When monoclinic HfZrAs₂P₂ (#6) (-1.2% [100] uniaxial strain) is calculated with SCAN, the DOS near EF (about ±0.4 eV) is 0.158 states/eV per atom.

When tetragonal Ru₂PtNiAl₄ (#123) (fixed Co₂PtNiAl₄ cell) is calculated with PBEsol, the ⟨dNN⟩ is 2.490 angstrom and the average distance from the Ru site to its 8 nearest neighbors is 2.492 angstrom.

When hexagonal MnNiP (#189) is calculated with SevenNet-l3i5 (machine-learned potential), the V/N is 11.4 A^3/atom.

We ran PBE+D2 on cubic manganese monosulfide (#225) (remark: not the ground state) and found that its DOS near EF (about ±0.2 eV) is 0.561 states/eV per atom, its average electron speed at the Fermi level is 5.764 10⁵ m/s, its spin polarization near the Fermi level is -14.37 % and its largest atomic spin magnetic moment is 3.866 μB. Measurements on it find an ordered moment of 5 μB (α, for Mn, 4.2 K).

When chlorargyrite (silver(I) chloride) is calculated with r2SCAN, the V/N is 21.3 A^3/atom. Measurements on it find a volume of 21.33 Å³/atom (diffraction).

When orthorhombic GeMoO₅ (#31) is calculated with PET-OMat-S (machine-learned potential), the GH is 63.03 GPa, the polycrystalline Young's modulus (Hill) is 166.5 GPa, the Poisson's ratio (Hill) is 0.321, the isotropic aggregate VP is 7.164 km/s, the shear sound speed (polycrystalline) is 3.679 km/s and the Debye temperature from elastic wave velocities is 526.3 K.

When monoclinic TaWSi₄ (#12) (+2.4% biaxial strain parallel to (010)) is calculated with r2SCAN, the DOS near EF (about ±0.2 eV) is 0.258 states/eV per atom.

We ran LDA on paraelectric LN (#167) and found that its theoretical minimum vertical band gap is 2.705 eV. Experimentally, LiNbO3 (R3c) has a smallest direct gap of 3.9 eV (single crystal, 298 K, direct transition).